{"formula": "davemaoite (monocalcium silicate)", "sg": "Pm-3m", "case": "ε_biax = -1.5% in the (001) plane", "xc": "DFT-PBEsol", "atomic volume [Å³ per atom]": 8.9, "experiment": "unstrained CaSiO3 (P-1): volume = 13.26 Å³/atom (diffraction)"}
{"formula": "Zn2PN3", "sg": "Cmc2_1", "case": "uniaxial strain ∥ [100]: -2.4%", "xc": "DFT-r2SCAN", "atomic volume [Å³ per atom]": 10.3}
{"formula": "NaCuSe", "sg": "Cmme", "case": "-1% biaxial strain in the (001) plane", "xc": "AM05", "atomic volume [Å³ per atom]": 25.0, "experiment": "unstrained NaCuSe (P4/nmm): volume = 19.11 Å³/atom (diffraction)"}
{"formula": "Al4SiC4", "sg": "P6_3mc", "case": "under 3 GPa", "xc": "r2SCAN-L", "atomic volume [Å³ per atom]": 11.0, "experiment": "Al4SiC4 (P63mc) at ambient pressure: volume = 11.20 Å³/atom (298 K, diffraction)"}
{"formula": "Ag6GeSO8", "sg": "I4_1/amd", "case": "ε_biax = +1% in the (001) plane", "xc": "MS-PBEl", "atomic volume [Å³ per atom]": 14.4, "experiment": "unstrained Ag6GeSO8 (I41/amd): volume = 14.42 Å³/atom (diffraction)"}
{"formula": "SmRbO2", "sg": "R-3m", "case": "uniaxial strain ∥ [0001]: -0.75%", "xc": "MACE-MPA-0 (machine-learned potential)", "atomic volume [Å³ per atom]": 18.6, "experiment": "unstrained SmRbO2 (R-3m): volume = 18.23 Å³/atom (diffraction)"}
{"formula": "Ga3ZnLa", "sg": "I-4m2", "xc": "PET-MAD-S 1.6 (machine-learned potential)", "atomic volume [Å³ per atom]": 19.6}
{"formula": "W2Ta3", "sg": "I4/mmm", "xc": "rMS-RPBEl", "atomic volume [Å³ per atom]": 16.9}
{"formula": "RhKCsF6", "sg": "P3m1", "xc": "DFT-r2SCAN", "remark": "doubtful", "atomic volume [Å³ per atom]": 16.9}
{"formula": "Ni3PtGe4", "sg": "Pm", "case": "uniaxial strain ∥ [010]: +1.5%", "xc": "DFT-PBEsol", "atomic volume [Å³ per atom]": 14.0}
{"formula": "In2NSb", "sg": "P3m1", "xc": "DFT-r2SCAN", "atomic volume [Å³ per atom]": 22.5}
{"formula": "Ti2ZrSr3O9", "sg": "Cmmm", "case": "under 6 GPa", "xc": "LAK", "atomic volume [Å³ per atom]": 12.6}
{"formula": "Sc2CdCs4Cl12", "sg": "R-3m", "xc": "DFT-HSE06", "atomic volume [Å³ per atom]": 30.8}
{"formula": "Re7Nb6", "sg": "R-3m", "xc": "DFT-HSE06", "atomic volume [Å³ per atom]": 16.6}
{"formula": "PtRuW2", "sg": "Pmmm", "xc": "DFT-PBEsol", "atomic volume [Å³ per atom]": 14.8}
{"formula": "CoMg2O3", "sg": "Immm", "xc": "DFT-PBEsol", "remark": "not the ground state", "atomic volume [Å³ per atom]": 9.2}
{"formula": "Ti4HfN5", "sg": "I4/mmm", "case": "uniaxial strain ∥ [110]: +2.25%", "xc": "DFT-r2SCAN", "atomic volume [Å³ per atom]": 10.1}
{"formula": "NbAs", "sg": "I41md", "xc": "DFT-r2SCAN", "atomic volume [Å³ per atom]": 17.6, "experiment": "volume = 17.39 Å³/atom (diffraction)"}
{"formula": "SnZnPb2S4", "sg": "R-3m", "xc": "DFT-HSE06", "atomic volume [Å³ per atom]": 23.3}
{"formula": "CdGaInO4", "sg": "R3m", "xc": "DFT-PBEsol", "atomic volume [Å³ per atom]": 12.8}
{"formula": "Pd8PtCa3", "sg": "R-3m", "xc": "DFT-PBEsol", "atomic volume [Å³ per atom]": 17.8}
{"formula": "CuRhMg5", "sg": "P4/mmm", "xc": "DFT-PBEsol", "atomic volume [Å³ per atom]": 18.7}
{"formula": "SnNi5Mg", "sg": "P4/mmm", "xc": "DFT-r2SCAN", "atomic volume [Å³ per atom]": 13.3}
{"formula": "Ga6InN4As3", "sg": "R3m", "case": "ε_biax = +1% in the (0001) plane", "xc": "MACE-MPA-0 (machine-learned potential)", "atomic volume [Å³ per atom]": 17.3}